DFT results

Ir2PtRuSi4 (Pm)
functional: DFT-PBE
density: 11.38 g/cm³
mean distance to the nearest neighbour: 2.433 Å
lattice constant a: 5.591 Å
lattice constant b: 3.250 Å
lattice constant c: 6.366 Å
β of the conventional cell: 90.37 °

Sn3CO8 (C2, #5)
functional: DFT-PBEsol
density: 5.547 g/cm³
mean distance to the nearest neighbour: 1.763 Å
lattice constant a: 5.904 Å
lattice constant b: 5.713 Å
lattice constant c: 8.811 Å
β of the conventional cell: 91.69 °

In2O2Te (I4/mmm)
functional: DFT-PBEsol
density: 7.446 g/cm³
mean distance to the nearest neighbour: 2.412 Å
lattice constant a: 3.844 Å
lattice constant c: 11.75 Å
mean distance from the In site to its 4 nearest neighbours: 2.187 Å

beta-NiZn (Pm-3m), -3.6% uniaxial strain along [001]
functional: DFT-PBE
density: 8.568 g/cm³
mean distance to the nearest neighbour: 2.501 Å
shortest distance from Ni to its first shell of neighbours: 2.501 Å
longest distance from Ni to its first shell of neighbours: 2.501 Å

ZrMoCu6 (Pmm2, #25)
functional: DFT-PBE
density: 8.582 g/cm³
mean distance to the nearest neighbour: 2.578 Å
lattice constant a: 4.321 Å
lattice constant b: 5.752 Å
lattice constant c: 4.425 Å
mean distance from the Cu site to its 12 nearest neighbours: 2.695 Å

orthorhombic CaTiO3 (Pnma, #62)
functional: DFT-r2SCAN
density: 4.026 g/cm³
mean distance to the nearest neighbour: 2.036 Å
lattice constant a: 5.461 Å
lattice constant b: 7.640 Å
lattice constant c: 5.376 Å
mean distance from the Ti site to its 6 nearest neighbours: 1.961 Å
experiment: density 4.1 g/cm³ (293 K), a = 3.84 Å (perovskite, on the paper's own axes)

Re4Se5S3 (Cm, #8)
functional: r2SCAN+D3(BJ)
density: 8.689 g/cm³
mean distance to the nearest neighbour: 2.428 Å
lattice constant a: 11.32 Å
lattice constant b: 6.534 Å
lattice constant c: 7.434 Å
β of the conventional cell: 120.8 °

VPtS4 (P2/m)
functional: PBE+D3(BJ)
density: 5.957 g/cm³
mean distance to the nearest neighbour: 2.373 Å
lattice constant a: 5.117 Å
lattice constant b: 3.407 Å
lattice constant c: 5.984 Å
β of the conventional cell: 90.07 °

MnPBr (Pca2_1, #29), antiferromagnetic order between adjacent (001) planes
functional: DFT-PBE
density: 5.184 g/cm³
mean distance to the nearest neighbour: 2.388 Å

MoPtSi (I4mm)
functional: DFT-PBEsol
density: 12.48 g/cm³
mean distance to the nearest neighbour: 2.548 Å
lattice constant a: 2.955 Å
lattice constant c: 9.723 Å
mean distance from the Pt site to its 10 nearest neighbours: 2.742 Å

SnO2 (Cc)
functional: DFT-PBE
density: 3.622 g/cm³
mean distance to the nearest neighbour: 1.955 Å
lattice constant a: 5.738 Å
lattice constant b: 10.07 Å
lattice constant c: 9.562 Å
β of the conventional cell: 90.52 °
experiment: SnO2 (rutile, P42/mnm): density 6.85 g/cm³

LiInPCl (R3m, #160)
functional: PBE+D3(BJ)
density: 3.521 g/cm³
mean distance to the nearest neighbour: 2.472 Å
lattice constant a: 4.029 Å
lattice constant c: 18.94 Å
mean distance from the Cl site to its 3 nearest neighbours: 2.469 Å

Hg4S3Te (I-42m, #121), ordered I-42m structure
functional: DFT-PBEsol
density: 7.724 g/cm³
mean distance to the nearest neighbour: 2.584 Å
lattice constant a: 6.049 Å
lattice constant c: 24.12 Å

NaLaZr2O6 (I-42m)
functional: DFT-PBE
density: 5.299 g/cm³
mean distance to the nearest neighbour: 2.195 Å
lattice constant a: 5.736 Å
lattice constant c: 8.388 Å
mean distance from the Zr site to its 6 nearest neighbours: 2.102 Å

Sr2ZrRuO6 (P4/mbm, #127)
functional: DFT (LDA)
density: 6.228 g/cm³
mean distance to the nearest neighbour: 2.100 Å
lattice constant a: 5.527 Å
lattice constant c: 8.091 Å

rock-salt ZnO (Fm-3m)
functional: PBE+D3(BJ)
density: 6.788 g/cm³
mean distance to the nearest neighbour: 2.151 Å
lattice constant a: 4.302 Å
shortest distance from Zn to another atom: 2.151 Å
experiment: density 6.91 g/cm³ (rock salt), a = 4.28 Å (powder, energy-dispersive synchrotron X-ray diffraction)

TaSi3C2Ge2 (P3m1)
functional: rev-vdW-DF2
density: 6.186 g/cm³
mean distance to the nearest neighbour: 2.149 Å
lattice constant a: 3.057 Å
lattice constant c: 28.81 Å
mean distance from the Ta site to its first shell of neighbours: 2.847 Å

Ge4Se3S (P-1, #2)
functional: rev-vdW-DF2
density: 5.079 g/cm³
mean distance to the nearest neighbour: 2.528 Å
lattice constant a: 5.828 Å
lattice constant b: 5.830 Å
lattice constant c: 10.87 Å

PbAl2ZrO6 (I-42m)
functional: DFT-r2SCAN
density: 7.196 g/cm³
mean distance to the nearest neighbour: 1.995 Å
lattice constant a: 5.229 Å
lattice constant c: 7.567 Å
mean distance from the Pb site to its 12 nearest neighbours: 2.670 Å

gamma′-Fe4C, ε_[110] = +1.6%, uniaxial
functional: DFT-PBE
density: 7.320 g/cm³
mean distance to the nearest neighbour: 2.032 Å
shortest distance from Fe to its first shell of neighbours: 1.877 Å
longest distance from Fe to its first shell of neighbours: 2.703 Å
mean transverse strain: -0.642 %

HfMnP (P4/nmm, #129)
functional: DFT-PBE
density: 10.13 g/cm³
mean distance to the nearest neighbour: 2.481 Å
lattice constant a: 3.631 Å
lattice constant c: 6.579 Å
mean distance from the Hf site to its 9 nearest neighbours: 2.789 Å

Hf2CSi (Pmmn)
functional: DFT-r2SCAN
density: 10.52 g/cm³
mean distance to the nearest neighbour: 2.346 Å
lattice constant a: 3.263 Å
lattice constant b: 5.110 Å
lattice constant c: 7.515 Å
mean distance from the Hf site to its 6 nearest neighbours: 2.523 Å

PbMg3S4 (R3m, #160)
functional: DFT-PBE
density: 3.288 g/cm³
mean distance to the nearest neighbour: 2.514 Å
lattice constant a: 4.087 Å
lattice constant c: 42.76 Å
mean distance from the Mg site to its 4 nearest neighbours: 2.480 Å

RuCo2 (I4/mcm, #140)
functional: DFT-PBEsol
density: 9.701 g/cm³
mean distance to the nearest neighbour: 2.238 Å
lattice constant a: 5.645 Å
lattice constant c: 4.705 Å
mean distance from the Ru site to its 10 nearest neighbours: 2.460 Å

InSb-I
functional: DFT-PBE
density: 5.376 g/cm³
mean distance to the nearest neighbour: 2.874 Å
lattice constant a: 6.637 Å
mean distance from the In site to its 4 nearest neighbours: 2.874 Å
experiment: density 5.78 g/cm³ (cubic), a = 6.479 Å (zincblende)

Al3B5P8 (P3m1, #156)
functional: r2SCAN+D3(BJ)
density: 2.490 g/cm³
mean distance to the nearest neighbour: 2.038 Å
lattice constant a: 3.254 Å
lattice constant c: 27.83 Å
mean distance from the P site to its first shell of neighbours: 2.110 Å

PdCoSi (P-62m)
functional: DFT (LDA)
density: 8.998 g/cm³
mean distance to the nearest neighbour: 2.302 Å
lattice constant a: 5.879 Å
lattice constant c: 3.578 Å
mean distance from the Co site to its 4 nearest neighbours: 2.280 Å

Fe3Pd (P-6m2, #187)
functional: DFT-PBEsol
remark: doubtful
density: 9.656 g/cm³
mean distance to the nearest neighbour: 2.467 Å
lattice constant a: 2.576 Å
lattice constant c: 8.196 Å
mean distance from the Fe site to its 12 nearest neighbours: 2.538 Å

BiOI (Pnma, #62)
functional: r2SCAN+D3(BJ)
density: 7.609 g/cm³
mean distance to the nearest neighbour: 2.508 Å
lattice constant a: 7.585 Å
lattice constant b: 4.031 Å
lattice constant c: 10.04 Å
mean distance from the O site to its 3 nearest neighbours: 2.231 Å
experiment: BiOI (tetragonal, P4/nmm): density 7.92 g/cm³ (298 K)

NiTiF6 (Fm-3m, #225)
functional: DFT-PBE
density: 3.109 g/cm³
mean distance to the nearest neighbour: 1.903 Å
lattice constant a: 7.781 Å
mean distance from the Ti site to its 6 nearest neighbours: 1.888 Å

GaAlN2 (R-3m, #166)
functional: DFT-PBEsol
density: 5.849 g/cm³
mean distance to the nearest neighbour: 2.055 Å
lattice constant a: 2.925 Å
lattice constant c: 14.33 Å
mean distance from the Al site to its 6 nearest neighbours: 2.040 Å

calcite-type TiBO3
functional: DFT-PBEsol
density: 3.829 g/cm³
mean distance to the nearest neighbour: 1.518 Å
lattice constant a: 4.663 Å
lattice constant c: 14.74 Å
mean distance from the Ti site to its 6 nearest neighbours: 2.054 Å
experiment: a = 4.672, c = 14.949 Å (diffraction)